Simulation summary

| Compound | Space group | Case | Functional | Remark | Result | experiment |
|---|---|---|---|---|---|---|
| Ba2ZrSnO6 | P4/mmm | - | PBEsol | - | static dielectric constant 34 | - |
| NiLi₂Mn₂O₆ (nickel lithium manganese oxide) | #146 | - | HSE06 | - | largest spin moment on one atom 2.957 μB | - |
| C₁₀F₄N₄S₄ | #14 | - | HSE03 | - | mean electron effective mass 4.69 m_e | - |
| V-Ir compound V₅Ir | #65 | +1.5% biaxial strain in the (100) plane | PBEsol | - | density of states within about 0.2 eV of the Fermi level 0.836 states/eV per atom; energy relative to the unstrained cell 5.658 meV/atom; mean in-plane stress, positive in tension 4.521 GPa | - |
| HfPdCu | I4mm | -0.5% biaxial strain in the (110) plane | MVS | - | density of states within about 0.2 eV of the Fermi level 0.361 states/eV per atom; mean Fermi velocity 5.228 10⁵ m/s | - |
| Si₃Ge₅ | #160 | +1.5% biaxial strain in the (0001) plane | HSE06 | - | strain normal to the (0001) plane -0.505 % | - |
| In2Ge2O7 | Fd-3m | - | HSE06 | - | volume 10 Å³/atom | In2Ge2O7 (C2/m): volume 12.54 Å³/atom (diffraction) |
| GaBN₂ | #115 | +2% uniaxial strain along [110], other dimensions held | PBEsol | - | energy relative to the unstrained cell 4.074 meV/atom; uniaxial stress, positive in tension 8.085 GPa | - |
| gamma-MnS | #186 | at 1 GPa | PBEsol | not the ground state | lattice constant a 3.905 Å; lattice constant c 6.295 Å; density 3.475 g/cm³; mean distance to the nearest neighbour 2.379 Å; shortest distance from S to its first shell of neighbours 2.379 Å; longest distance from S to its first shell of neighbours 2.388 Å | MnS (wurtzite, P63mc) at ambient pressure: density 3.248 g/cm³; MnS (γ, zincite type, P63mc) at ambient pressure: a = 3.976, c = 6.432 Å |
| Sr-Mg-Al compound SrMgAl₃ | #119 | - | HSE06 | - | formation energy -0.2 eV/atom | - |
| Ca-Au-Sn compound CaAu₂Sn₇ | #139 | +1.5% uniaxial strain along [001] | HSE06 | - | density of states within about 0.2 eV of the Fermi level 0.390 states/eV per atom | - |
| Na₄GaBr₅ (sodium gallium bromide) | #12 | - | PBEsol | - | mean electron effective mass 0.70 m_e | - |
| ScPt₂Si₂ (scandium platinum silicide) | #139 | - | MACE-MPA-0 (machine-learned potential) | - | bulk modulus 159 GPa | - |
| Ba-Fe-Ga compound BaFe₂Ga₅ | #71 | - | r2SCAN | - | volume 19 Å³/atom | - |
| HfZr2Se6 | P-31m | P-31m order with 67% unlike pairs | r2SCAN+D3(BJ) | - | theoretical band gap 0.7 eV | - |
| Ba₂CuH₆ (barium copper hydride) | #139 | - | SevenNet-0 (machine-learned potential) | - | elastic constant C44 19.90 GPa; Poisson's ratio (Hill average) 0.334; longitudinal speed of sound in a polycrystal 3.635 km/s; transverse speed of sound in a polycrystal 1.815 km/s; elastic Debye temperature 252.6 K | - |
| Fe-Ir-Zn compound Fe₂IrZn | #65 | spins parallel | HSE06 | - | net magnetic moment 1.7 μB/atom | - |
| TaZrTi2O8 | P422 | - | r2SCAN | - | density of states within about 0.4 eV of the Fermi level 0.253 states/eV per atom; spin polarisation near the Fermi level 88.93 %; largest spin moment on one atom 0.445 μB | - |
| Pb₃Cd₂Se₅ (lead cadmium selenide) | #166 | - | SevenNet-0 (machine-learned potential) | - | volume 27 Å³/atom | - |
| CdZnTe₂ (cadmium zinc telluride) | #33 | -1.2% uniaxial strain along [001] | r2SCAN | - | volume 32 Å³/atom | - |
| CoNi₇Si₂Ge₂ | #6 | -2% biaxial strain in the (010) plane | r2SCAN | - | volume 11 Å³/atom | - |
| Ti2NbWC3 | Cm | - | PBEsol | - | density 8.500 g/cm³; mean distance to the nearest neighbour 2.098 Å; lattice constant a 10.04 Å; lattice constant b 3.059 Å; lattice constant c 5.286 Å; β of the conventional cell 100.4 ° | - |
| Mg3Au4Al | I4/mmm | - | HSE06 | - | theoretical band gap 0.0 eV | - |
| In5AlP3Sb3 | P3m1 | - | r2SCAN+D3(BJ) | doubtful: it includes the strain energy of another functional's geometry | formation energy -0.3 eV/atom | - |